ScSi$_3$ (Pm$\bar{3}$m, cubic) by optB86b-vdW => V/N 15.6 A^3/atom
Ta$_3$Nb$_3$CN$_2$ (P3m1, trigonal) by MACE-MPA-0 (machine-learned potential) => C$_{44}$ 51.52 GPa
zinc-blende MnSe (F$\bar{4}$3m, cubic) by AM05 (remark: not the ground state) => theoretical energy band gap 0.00 eV; vs observed: MnSe (F-43m): band gap = 3.4 eV (film)
WC-type MoP, sheared by +1.12% between the [1$\bar{1}$00] and [11$\bar{2}$0] axes by LAK => theoretical energy band gap 0.00 eV; vs observed: unstrained MoP (P-6m2): band gap = 0 eV (a metal, no gap)
wurtzite MgTe, (0001)-plane biaxial strain: -1.2% by r²SCAN+D3(BJ) => V/N 32.7 A^3/atom; vs observed: unstrained MgTe (P63mc): volume = 33.00 Å³/atom (diffraction)
InGaPAs (R3m, rhombohedral) by GFN1-xTB (tight binding) => lowest optical phonon frequency at Γ (imaginary shown as negative) 37.57 cm^-1
WMo$_3$S$_4$Te$_4$ (P3m1, trigonal) by rev-vdW-DF2 => lattice parameter a 3.351 Å, c lattice constant 26.59 Å, theoretical density 7.130 g/cm^3, ⟨d$_{NN}$⟩ 2.559 Å, min. S–1NN distance 2.434 Å, d$_{max}$ from S to its first coordination shell 2.456 Å
Ti$_3$Nb$_3$Al$_2$C$_4$ (P3m1, trigonal) by DFT (PBE) (remark: doubtful: it includes the strain energy of another functional's geometry) => formation energy -0.73 eV/atom